DFT results

We ran DFT (PBE) on hcp Co in P63/mmc and found that its electronic DOS in a window of about ±0.4 eV centered on the Fermi energy is 0.982 states/eV per atom, its near-EF spin polarization is -59.73 %, its maximum site-projected spin moment is 1.619 μB, its ħω_p (directional average) is 6.283 eV, its in-plane Drude plasma frequency is 6.083 eV and its c-axis Drude plasma frequency is 6.664 eV. In experiments on Co (P63/mmc), the ordered moment is 1.72 μB (for Co, 0 K, neutron diffraction) and the plasma energy is 3.97 eV (Drude fit by eye to infrared optical constants).
When the (010) surface plane of ordered SnS0.5Te0.5 in No. 8 (4.3 Å film) is calculated with DFT (PBEsol), the E_vac − E_CBM is 3.7 eV.
We ran DFT (PBEsol) on the (11-20) surface of Pb5S3SeTe in R3m (4.3 Å film) and found that its E_vac − E_CBM is 3.2 eV.
When an arsenic-on-silicon substitution (next to 2 Al, 2 Si and 8 Ti) in Ti4AlSi3 in No. 139 (1 in 12) is calculated with DFT (PBEsol), the a is 5.469 Å, the c lattice constant is 7.716 Å, the average distance from the impurity site to the 12 nearest atoms is 2.762 Å and the lattice volume change on a per-atom basis is 0.628 %.
When a nanosheet of PbSnBr6 in No. 146 (2 layers) is calculated with HSEsol, the calculated band gap Eg is 2.5 eV.
We ran r2SCAN meta-GGA on the (10-10) surface plane of α-tantalum hemicarbide (8.0 Å film) and found that its workfunction is 3.7 eV.
When the (010) surface plane of PdNiGe2 in No. 11 (7.1 Å film) is calculated with DFT (PBE), the average nearest-neighbour interatomic distance is 2.385 Å, the geometric slab thickness excluding atomic radii is 5.338 Å and the minimum interatomic distance is 2.314 Å.
When TaMo4 in No. 69 is calculated with DFT (PBE), the electronic DOS in a window of about ±0.2 eV centered on the Fermi energy is 0.513 states/eV per atom.
We ran r2SCAN meta-GGA on a germanium-on-silicon substitution (site 3 of 4) in TiTaSi4 in No. 38 (12.5% Ge) and found that its electronic DOS in a window of about ±0.4 eV centered on the Fermi energy is 0.390 states/eV per atom.
When the (11-20) surface of AlBSb2 in R3m (8.0 Å film) is calculated with r2SCAN meta-GGA, the average nearest-neighbour interatomic distance is 2.370 Å, the geometric slab thickness excluding atomic radii is 7.187 Å and the minimum interatomic distance is 2.266 Å.
When a (110) film of TiH2 (about 8 Å thick, with Lu for the outermost Ti) is calculated with WC, the calculated band gap Eg is 0.0 eV.
When ordered GaTe0.75S0.25 in No. 156 is calculated with PBE+D3(BJ), the calculated max. energy gap near EF is 0.438 eV and the calculated gap between the highest occupied and lowest unoccupied levels is 0.438 eV.
We ran r2SCAN meta-GGA on the (010) surface of marcasite-type RuSb2 in Pnnm (6.7 Å film) and found that its workfunction is 4.8 eV.
We ran DFT (PBEsol) on the (101) surface of ThCr2Si2-type BaRu2As2 in I4/mmm (7.8 Å film) and found that its electronic DOS in a window of about ±0.2 eV centered on the Fermi energy is 0.955 states/eV per atom.
When In substituting for Bi in Ni2AsBi in P-6m2 (1 in 8) is calculated with DFT (PBEsol), the a is 3.788 Å, the c lattice constant is 5.228 Å, the average distance from the impurity site to the 6 nearest atoms is 2.584 Å and the lattice volume change on a per-atom basis is -0.994 %.
When a neutral arsenic vacancy defect in BeGePAs in No. 160 (28-atom cell, from the pure elements) is calculated with DFT (PBEsol), the E_form is 1.8 eV.
When the (100) surface of InAl2SbAs2 in Imm2 (4.2 Å film) is calculated with DFT (PBEsol), the calculated band gap Eg is 1.4 eV.
When GeCSi10 in No. 8 is calculated with DFT (PBE), the ρ is 2.677 g/cm³, the average nearest-neighbour interatomic distance is 2.219 Å, the a is 16.39 Å, the cell length b is 3.776 Å, the c lattice constant is 7.529 Å and the β (conventional cell) is 103.3 deg.
We ran DFT-LDA on the (010) surface plane of ordered AlAs0.25Sb0.75 in No. 8 (8.6 Å film) and found that its valence band maximum below the vacuum level is 5.1 eV.
We ran DFT (PBEsol) on Sc2Ni2Sn in No. 127 and found that its a is 7.008 Å and its c lattice constant is 3.356 Å. Experimentally, it has a = 7.093, c = 3.38 Å (diffraction).
When a neutral silicon vacancy defect in C54-titanium disilicide (under +2.4% of biaxial strain in the (001) plane, 36-atom cell, Si-rich) is calculated with r2SCAN meta-GGA (remark: doubtful: it includes the strain energy of another functional's geometry), the E_form is 2.4 eV.
We ran r2SCAN meta-GGA on a neutral antimony antisite on the arsenic site (site 1 of 3) in ordered InP0.2As0.6Sb0.2 in No. 8 (30-atom cell) and found that its calculated gap between the highest occupied and lowest unoccupied levels is 0.110 eV.
We ran HSE03 on SnGeSi4O12 in No. 5 (remark: doubtful: it includes the strain energy of another functional's geometry) and found that its enthalpy of mixing ΔH_mix from the C2 end members GeSi2O6 and SnSi2O6 is 2.570 meV per atom.
We ran HSE06@PBE on a nanosheet of 3R-MoSSe in No. 160 (3 layers) and found that its calculated band gap Eg is 0.7 eV. As measured, MoSSe (P3m1) has a band gap of 1.96 eV (film, 1 layer, 13 K, scanning tunnelling spectroscopy).